{"formula": "BaSrMnVO6", "sg": "F-43m", "xc": "AM05", "density of states within about 0.2 eV of the Fermi energy [states/eV per atom]": 0.231, "spin polarization near the Fermi level [%]": -48.13, "max. atomic spin moment m_s [μB]": 2.275}
{"formula": "RuIr3O8", "sg": "Immm", "case": "uniaxial [100] strain of +2%", "xc": "HSE06", "density of states within about 0.4 eV of the Fermi energy [states/eV per atom]": 0.337, "strain energy [meV per atom]": 6.890, "stress along the uniaxial loading direction (positive for tension) [GPa]": 10.85}
{"formula": "CuPdSc2", "sg": "Fm-3m", "xc": "PBEsol", "bulk elastic modulus [GPa]": 111}
{"formula": "TiW3S6Te2", "sg": "Imm2", "xc": "r²SCAN+D3(BJ)", "density of states within about 0.4 eV of the Fermi energy [states/eV per atom]": 0.336}
{"formula": "Pt3Pd3Ru2", "sg": "C222", "xc": "PBEsol", "volume [Å^3/atom]": 14}
{"formula": "MgAl2PbO6", "sg": "R3", "xc": "MACE-MPA-0 (machine-learned potential)", "remark": "without LO-TO splitting", "highest optical phonon frequency at Γ [1/cm]": 625}
{"formula": "Rh2Y5O12", "sg": "C2/m", "case": "4 GPa", "xc": "r2SCAN", "unit-cell parameter a [Å]": 12.19, "b [Å]": 5.825, "lattice parameter c [Å]": 7.156, "density ρ [g/cc]": 5.762, "avg. NN distance r_NN [Å]": 2.102, "shortest center-to-vertex distance in the Y coordination polyhedron [Å]": 2.274}
{"formula": "C10H16N4O4", "sg": "P21/c", "xc": "r²SCAN+D3(BJ)", "volume [Å^3/atom]": 9, "experimental value": "volume 9.65 Å³/atom (diffraction)"}
{"formula": "Ce2O2Cl5", "sg": "Cmmm", "case": "(010) biaxial strain, ε = -1.5%", "xc": "HSE06", "computed band-gap energy [eV]": 0.0}
{"formula": "TiCdCs2O4", "sg": "I-4", "xc": "HSE06", "computed band-gap energy [eV]": 4.8}
{"formula": "Al6Mn2YLa", "sg": "Fm-3m", "xc": "PBEsol+SOC", "computed band-gap energy [eV]": 0.0}
{"formula": "Al4CuNi2", "sg": "I4/mmm", "xc": "PET-OMat-S (machine-learned potential)", "arithmetic mean of the Voigt and Reuss shear moduli [GPa]": 29.26, "E_Hill [GPa]": 80.37, "elastic stiffness c11 [GPa]": 136.4, "elastic stiffness c12 [GPa]": 85.70, "elastic stiffness c13 [GPa]": 90.99, "elastic stiffness c33 [GPa]": 145.0}